Simulation summary

According to CHGNet 0.3.0+D3(BJ) (machine-learned potential), C12H8AgN5O3 (C2) (at 3 GPa) has a volume of 9.1 Å³ per atom. In experiments on C12H8AgN5O3 (C2) at ambient pressure, the volume is 11.46 Å³/atom (293 K, diffraction).